Simulation summary

When tetragonal Pt₃Cu₂Hg₃ (space group P4mm) ((001) biaxial strain, ε∥ = +1%, ε⊥ = 0) is calculated with PBEsol, the average nearest-neighbor distance is 2.726 angstrom, the minimum first-shell distance around Hg is 2.817 angstrom and the longest Hg bond length in the first coordination shell is 3.178 angstrom.
When rhombohedral SnSi₁₁ (space group R3) (+3% isotropic strain within the (0001) plane) is calculated with PBEsol, the calculated band gap Eg is 0.23 eV.
When rhombohedral Fe₅NiO₈ (space group R3̄m) (+1.5% isotropic strain within the (101̄0) plane) is calculated with PBE (remark: not the ground state; doubtful), the lattice parameter c is 14.63 angstrom.
We ran HSE06@PBE on a sheet of BeAl₂S₄ and found that its EA is 2.99 eV.
We ran r2SCAN on tetragonal MgSnO₂ (space group P4/nmm) and found that its reciprocal of the direction-averaged inverse hole effective mass is 0.912 m_0.
When rhombohedral BaTiO3 (space group R3m) (at 6 GPa) is calculated with LDA, the calculated lowest direct bandgap is 2.037 eV. In experiments on BaTiO3 (P4mm) at ambient pressure, the smallest direct gap is 3.05 eV (298 K, optical absorption).
We ran r2SCAN on hexagonal ordered Si₀.₅Ge₀.₅ (space group P6₃/mmc) (under 2 GPa pressure) and found that its N(E) within ~0.2 eV of EF is 0.330 states/eV per atom, its average electron speed at the Fermi level is 11.89 10⁵ m/s and its relative enthalpy (H − H_wurtzite) is 394.7 meV per atom.
We ran PET-OMat-S (machine-learned potential) on rhombohedral Zr₃Si₃N₈ (space group R3) (remark: without LO-TO splitting) and found that its ω_max(Γ) is 889 1/cm.
We ran r2SCAN on YScGaN3 (space group C2/m) and found that its calculated band gap Eg is 1.08 eV.
We ran PET-MAD-S 1.6 (machine-learned potential) on trigonal SnPbSi (space group P3m1) and found that its compression modulus is 44 GPa.
We ran rev-vdW-DF2 on WSSe (space group P-3m1) (P-3m1 order with 10% unlike pairs) and found that its cell volume per atom is 19.3 Å³ per atom.
We ran GFN1-xTB (tight binding) on TiO2(B) (space group C2/m) and found that its Hill-averaged shear modulus GH is 66.52 GPa and its polycrystalline Young's modulus (Hill) is 172.6 GPa. Experiment gives TiO2 (P42/mnm) a Young's modulus of 285.1 GPa (Hill average of measured elastic constants). Experiment gives TiO2 (phase not stated) a shear modulus of 112 GPa (298 K, isotropic average from single-crystal elastic constants).
When orthorhombic Au₂AgSn (space group Amm2) is calculated with optB86b-vdW, the N(E) within ~0.2 eV of EF is 0.291 states/eV per atom.
When tetragonal ordered Ta₀.₈Nb₀.₂C (space group I4/mmm) (under 8 GPa pressure) is calculated with PBE, the relative volume variation is -2.365 %.
When monoclinic AuCu₅Sn₆ (space group C2/m) is calculated with PBEsol, the heat of formation is -0.09 eV atom⁻¹.
When tetragonal Nb₂SiC (space group P4/mmm) is calculated with r2SCAN, the N(E) within ~0.2 eV of EF is 0.496 states/eV per atom, the average electron speed at the Fermi level is 6.080 10⁵ m/s, the Hill-averaged shear modulus GH is 119.0 GPa, the polycrystalline Young's modulus (Hill) is 299.1 GPa, the elastic stiffness coefficient c11 is 362.9 GPa and the elastic stiffness coefficient c12 is 173.4 GPa.
When rhombohedral SrCeH₆ (space group R3̄m) is calculated with PBEsol, the net magnetic moment μ is 0.02 μB per atom.
We ran PBEsol on monoclinic NbV₃O₈ (space group Cm) (AFM, alternating (010) planes) and found that its N(E) within ~0.4 eV of EF is 0.433 states/eV per atom, its largest atomic spin magnetic moment is 1.079 μB and its energy difference E − EFM (reference initialized as FM) is 11.81 meV per V atom.
We ran PBE on rhombohedral SnC (space group R3m) and found that its a is 3.595 angstrom, its lattice parameter c is 44.07 angstrom, its ρ_calc is 6.603 g/cc, its average nearest-neighbor distance is 2.201 angstrom, its minimum first-shell distance around C is 2.200 angstrom and its longest C bond length in the first coordination shell is 2.208 angstrom.
We ran revTPSS on β-Nb₂N ((0001) biaxial strain, ε∥ = -3.6%, ε⊥ = 0) (remark: doubtful: the k-mesh, or the interpolation on it, may be too coarse) and found that its N(E) within ~0.2 eV of EF is 0.334 states/eV per atom.
When hexagonal Ge₆SiO₈ (space group P6₃mc) is calculated with HSE06@PBE, the calculated band gap Eg is 3.57 eV.
We ran r2SCAN on rhombohedral PrY (space group R3̄m) (remark: not the ground state; doubtful: it includes the strain energy of another functional's geometry) and found that its heat of formation is 0.02 eV atom⁻¹.
We ran SevenNet-l3i5 (machine-learned potential) on tetragonal Sn₂TiN₂O (space group I4/mmm) and found that its heat of formation is -0.63 eV atom⁻¹.
When BaSrNb2O6 (space group P4/mmm) (at 20 GPa) is calculated with PBEsol, the N(E) within ~0.2 eV of EF is 0.221 states/eV per atom.
When WCrP4 (space group Cm) is calculated with r2SCAN (remark: doubtful: it includes the strain energy of another functional's geometry), the heat of formation is -0.34 eV atom⁻¹.
When trigonal CaZnO₂ (space group P3m1) is calculated with MACE-MPA-0 (machine-learned potential), the elastic stiffness coefficient c44 is 23.40 GPa, the Hill-averaged Poisson ratio is 0.385, the polycrystalline P-wave velocity is 5.577 km/s, the polycrystalline shear wave velocity is 2.416 km/s and the ΘD (elastic) is 328.3 K.
We ran HSE03 on a sheet of SnMoTe₄ (remark: doubtful: this k-mesh is coarse for a metal) and found that its work function Φ is 4.49 eV.
We ran HSE06@PBE on Se (space group P3121) (-2.4% biaxial strain in the (0001) plane) and found that its calculated lowest direct bandgap is 0.730 eV. Experiment gives unstrained Se (P3221) a smallest direct gap of 1.95 eV (at an unstated temperature).
We ran PBE on orthorhombic LaFe₃B (space group Imma) and found that its cell volume per atom is 15.1 Å³ per atom.
We ran PBEsol on anhydrite (CaSO₄) and found that its a is 6.994 angstrom, its cell parameter along the b axis is 6.183 angstrom, its lattice parameter c is 7.003 angstrom, its ρ_calc is 2.986 g/cc, its average nearest-neighbor distance is 1.627 angstrom and its minimum first-shell distance around S is 1.484 angstrom. Measurements on CaSO4 (Cmcm) find a = 6.992, b = 6.24, c = 6.999 Å (diffraction, on the paper's own axes) and a density of 2.98 g/cm³ (anhydrite, specific gravity).
When orthorhombic TiRuIr₂O₈ (space group Cmm2) (+1.6% axial strain in the [010] direction) is calculated with PBE, the a is 6.465 angstrom, the cell parameter along the b axis is 6.598 angstrom, the lattice parameter c is 6.176 angstrom, the ρ_calc is 8.337 g/cc, the average nearest-neighbor distance is 1.981 angstrom and the minimum first-shell distance around O is 1.976 angstrom.
We ran LDA on orthorhombic ordered PbZr₀.₅Ti₀.₅O₃ (space group Pmm2) (+2.4% isotropic strain within the (010) plane) and found that its calculated band gap Eg is 2.16 eV.